Computed values

Calculations on CuGaBr4 (I-4) with DFT (r2SCAN) yield a formation energy of -0.78 eV/atom.
With DFT (r2SCAN), we obtain for monoclinic NaYS2 (C2/m) a formation energy of -2.13 eV/atom.
With DFT (r2SCAN), we obtain for trigonal Ti6Sb2N (P-3m1) a formation energy of -0.81 eV/atom.
Calculations on Li3MgCd2P3 (C2/m) with DFT (r2SCAN) yield a formation energy of -0.64 eV/atom.
Calculations on tetragonal ReAlGe (I4mm) with DFT (r2SCAN) yield a formation energy of -0.26 eV/atom.
Experiment gives Nb3Al (Pm-3n) a formation enthalpy of -77 kJ/mol, or -0.2 eV/atom (powder, 298 K, Knudsen effusion vapour pressure). Calculations on A15 Nb3Al (Pm-3n) with DFT (r2SCAN) yield a formation energy of -0.22 eV/atom.
With DFT (PBE), we obtain for YCu5S4 (P2/c) a formation energy of -0.63 eV/atom.
Calculations on monoclinic KPbFe2O3F3 (Pc) with r2SCAN+U yield a formation energy of -2.17 eV/atom.
With DFT (PBE), we obtain for orthorhombic YMg2Si (Cmcm) a formation energy of -0.30 eV/atom.
With r2SCAN+D4, we obtain for NO2Cl (P212121) a formation energy of -0.17 eV/atom.
With DFT (r2SCAN), we obtain for tetragonal CaAlSi (I41md) a formation energy of -0.43 eV/atom.
With DFT (r2SCAN), we obtain for cubic RhAl2 (Fm-3m) a formation energy of -0.72 eV/atom.